Formula & Symmetry & Case & Functional & Remark & Result & lab value \\
\hline
GeSi2O6 & C222 & -1% uniaxial strain along [001] & DFT (LDA) & - & energy relative to the unstrained cell 0.366 meV/atom; uniaxial stress, positive in tension -0.739 GPa & - \\
Ge3Si3N8 & P-6 & +1.2% biaxial strain in the (0001) plane & DFT-PBE & - & strain normal to the (0001) plane -0.454 % & - \\
Cs4SnS4 & P-43m & +0.75% uniaxial strain along [110] & DFT-PBE & - & volume 40.3 Å³/atom & - \\
Y2Sc5InN8 & P4/mmm & - & DFT-r2SCAN & - & bulk modulus 195 GPa & - \\
Sc2GeSiO7 & Cm & at 8 GPa & DFT-PBE & - & longest distance from O to its first shell of neighbours 1.757 Å; change in volume -5.379 % & - \\
Zr4Ge3Sn & P3m1 & +1.2% biaxial strain in the (0001) plane & PET-OMat-S (machine-learned potential) & - & energy relative to the unstrained cell 2.048 meV/atom; mean in-plane stress, positive in tension 1.245 GPa & - \\
MgMnTe2 & P-4m2 & +2.4% uniaxial strain along [001], other dimensions held & r2SCANh & - & largest spin moment on one atom 4.474 μB & - \\
Mo4AlSe8 & F-43m & started as Imm2 & PET-OMat-S (machine-learned potential) & doubtful: the cell's symmetry or starting geometry may have kept it from a lower structure & volume 20.8 Å³/atom & - \\
IrCo & R-3m & - & DFT-PBE & - & magnetic moment 0.00 μB/atom & - \\
Fe2Co3Ni & Cm & - & SevenNet-0 (machine-learned potential) & - & lowest optical phonon at the zone centre (negative if imaginary) -40.13 cm⁻¹ & - \\
Hf4Ta3 & Imm2 & - & PET-OMat-S (machine-learned potential) & - & formation energy 0.19 eV/atom & - \\
CoAuSn8 & C222 & - & DFT-PBEsol & - & volume 23.1 Å³/atom & - \\
WC-type NbN & P-6m2 & +2% uniaxial strain along [1-100] & PBE+SOC & - & density of states within about 0.2 eV of the Fermi level 0.116 states/eV per atom & - \\
Sn3GeSi2N8 & Pm & +2% uniaxial strain along [001] & DFT-PBE & - & electron effective mass 0.23 m_e & - \\
β-ZrNCl & - & at 4.5 GPa & SevenNet-0+D3(BJ) (machine-learned potential) & - & volume 16.3 Å³/atom & ZrNCl (R-3m) at ambient pressure: volume 17.29 Å³/atom (diffraction) \\
Hg4TeO7 & F-43m & - & SevenNet-l3i5 (machine-learned potential) & without LO-TO splitting & highest zone-center phonon 554 cm-1 & - \\
Sn2S3Se & Cm & -0.75% biaxial strain in the (100) plane & PBEsol+D3(BJ) & - & computed band gap 0.91 eV & - \\
H4NF & P63mc & +1% biaxial strain in the (0001) plane & PET-OMat-S (machine-learned potential) & - & energy relative to the unstrained cell 0.240 meV/atom; mean in-plane stress, positive in tension 0.386 GPa & - \\
SrMgS2 & P4/mmm & - & DFT-PBEsol & - & volume 22.7 Å³/atom & - \\
Co6TiSiGe5 & P6mm & -0.75% uniaxial strain along [0001] & MACE-MPA-0 (machine-learned potential) & - & energy relative to the unstrained cell 0.756 meV/atom; uniaxial stress, positive in tension -2.531 GPa & - \\
ZB InP & - & - & DFT-r2SCAN & - & lattice constant a 5.905 Å; density 4.703 g/cm³; mean distance to the nearest neighbour 2.557 Å & a = 5.86 Å (cubic), density 4.78 g/cm³ (zincblende) \\
CaCdGeP2 & P63mc & -1% uniaxial strain along [11-20] & DFT-PBEsol & - & volume 22.6 Å³/atom & - \\
ScInO3 & R3c & - & DFT-PBE & - & volume 12.6 Å³/atom & - \\
PbSiGe2 & P3m1 & +1.5% biaxial strain in the (0001) plane, other dimensions held & DFT-r2SCAN & doubtful: it includes the strain energy of another functional's geometry & energy relative to the unstrained cell 12.06 meV/atom & - \\